Computed values

## double perovskite Sr2AlSbO6
DFT-LDA results
calculated minimum direct energy gap: 2.127 eV

## ordered AlP0.5As0.5 (#160), -0.8% biaxial strain parallel to (10-10)
HSE06 hybrid DFT results
calculated minimum direct energy gap: 2.953 eV
energy relative to the unstrained structure: 1.522 meV per atom
⟨σ∥⟩ (tension positive): -1.384 GPa

## B1 YN, [001] axis strained uniaxially by +1.5%
QSGW results
calculated minimum direct energy gap: 1.857 eV
measured: unstrained YN (Fm-3m): smallest direct gap = 1.45 eV (powder, optical absorption edge)

## Ge1 Mg1 Se3 Zn1 (#156), at 1 gigapascals
HSE06 hybrid DFT results
calculated minimum direct energy gap: 1.566 eV

## La2Sb4O8BrCl (I4/mmm)
DFT-LDA results
calculated minimum direct energy gap: 1.655 eV

## Ba2 Bi2 Cd1 (#36)
mTASK results
calculated minimum direct energy gap: 0.960 eV

## Ag1 Au1 K2 Se2 (#12), constrained to the K2AgAuS2 lattice
DFT (PBEsol) results
calculated minimum direct energy gap: 2.233 eV

## ordered CdGeP0.5As1.5 (#5), constrained to the Hg2Ge2PAs3 lattice
HSE06 hybrid DFT results
calculated minimum direct energy gap: 0.743 eV

## ordered GaSe0.75S0.25 (#186), at 6 gigapascals
DFT-LDA results
calculated minimum direct energy gap: 1.003 eV

## Al2 O5 Zr1 (#63)
HSE06 hybrid DFT results
calculated minimum direct energy gap: 6.713 eV
directional harmonic mean hole mass ⟨1/mh*⟩⁻¹: 1.094 m_0
Hill-averaged shear modulus GH: 76.29 GPa
VRH-averaged elastic modulus E: 199.1 GPa
Poisson's ratio νH in the Hill approximation: 0.305
vL (polycrystal): 8.037 km/s

## CuAu-ordered GaP0.5As0.5, +1% biaxial strain parallel to (001)
DFT (PBEsol) results
calculated minimum direct energy gap: 0.925 eV
measured: GaP0.5As0.5 (alloy, F-43m): smallest direct gap = 2.04 eV (polycrystal, 1e+17 carriers per cm³, 300 K, electroreflectance)

## C12H10Cl2CdN2O4 (#2)
DSH results
calculated minimum direct energy gap: 5.855 eV

## Na4AlGaF10 (C2/m), +5.4% shear strain between [100] and [010]
r2SCAN meta-GGA results
calculated minimum direct energy gap: 6.807 eV

## Li3Y3Pd2PtSi3 (Imm2)
B3LYP results
calculated minimum direct energy gap: 1.570 eV

## Cs3 Se3 Ta1 Te1 (#36), constrained to the Rb3TaSe3Te lattice
HSE12s results
calculated minimum direct energy gap: 2.787 eV

## Ca2 N1 P1 Sr1 (#123)
PBEsol+D3(BJ) results
calculated minimum direct energy gap: 0.226 eV

## As5 P1, 2D slab
DFT-LDA results
calculated minimum direct energy gap: 0.190 eV

## Sr3Al3Si2SbO14 (P321), -1.5% biaxial strain in the (0001) plane
HSE06 hybrid DFT results
calculated minimum direct energy gap: 6.166 eV
energy relative to the unstrained structure: 3.697 meV per atom
⟨σ∥⟩ (tension positive): -2.909 GPa

## As2 Nb1 (#12), -1.2% biaxial strain parallel to (001)
PBE0 results
remark: doubtful
calculated minimum direct energy gap: 0.813 eV

## Al1 K1 Se2 (#140), +1.2% biaxial strain parallel to (001)
B3LYP results
calculated minimum direct energy gap: 4.381 eV
median of the optical transition energies: 7.422 eV

## C4H6N4O3Se2 (P-1), at 3 GPa
HSE06+D3 results
calculated minimum direct energy gap: 4.000 eV

## Zn4STe3 (R3m)
DFT (PBEsol) results
calculated minimum direct energy gap: 0.440 eV

## F3 H1 Li4 (#221), [111] axis strained uniaxially by -1.5%
TPSSh results
calculated minimum direct energy gap: 8.403 eV

## Bi1 Nb1 O4 (#141)
HSE06 hybrid DFT results
calculated minimum direct energy gap: 4.417 eV
directional harmonic mean hole mass ⟨1/mh*⟩⁻¹: 0.612 m_0
measured: Bi1 Nb1 O4 (P-1): band gap = 3.36 eV (powder, diffuse reflectance)